DFT results

When a 2D sheet of GeSe (germanium(II) selenide) is calculated with r2SCAN+rVV10, the ionization potential is 4.35 eV. We ran r2SCAN on Pb2SnTiO6 (R3m) and found that its hole mass (harmonic mean over directions) is 0.771 m_e. In the lab, unstrained Ag (phase not stated) shows a band gap of 0 eV (a metal, no gap). We ran WC on hcp metallic silver (P6_3/mmc) (+2.4% (10-10) biaxial strain) and found that its calculated band gap is 0.00 eV. When MgPd6Au (P4/mmm) is calculated with PET-OMAD-S (machine-learned potential), the formation energy is -0.26 eV/atom. We ran PBE+D3(BJ) on GaIn3Se3S (P3m1) and found that its formation energy is -0.51 eV/atom. We ran LDA on GeBi2Sb2Se7 (P-3m1) and found that its volume is 25.7 Å³/atom. Experiment gives Cd0.5Zn0.5S0.5Se0.5 (wurtzite, P63mc) a band gap of 2.45 eV (film, 300 K, optical transmission). When CdZnSSe (P3m1) is calculated with PBE, the calculated band gap is 0.72 eV. When SnNiCu2 (Amm2) (biaxially strained by +2% in the (001) plane, cell otherwise fixed) is calculated with PBEsol, the density of states within about 0.2 eV of the Fermi level is 0.450 states/eV per atom, the energy relative to the unstrained cell is 10.04 meV/atom and the mean in-plane stress, positive in tension is 5.974 GPa. When VGe3 (Pm-3n) (+0.8% uniaxial strain along [111]) is calculated with SCAN, the magnetic moment is 0.50 μB/atom. We ran optB88-vdW on Zr3Pb2CaO9 (P4mm) (in the unit cell of CaPb2Ti3O9) and found that its calculated band gap is 2.78 eV. When Ru6NbTa5 (C2/m) (at 4 GPa) is calculated with r2SCAN, the volume is 15.6 Å³/atom. We ran PBEsol on Cd3SeTe2 (Cm) (uniaxially strained by +0.5% along [001]) and found that its calculated smallest direct gap is 0.461 eV.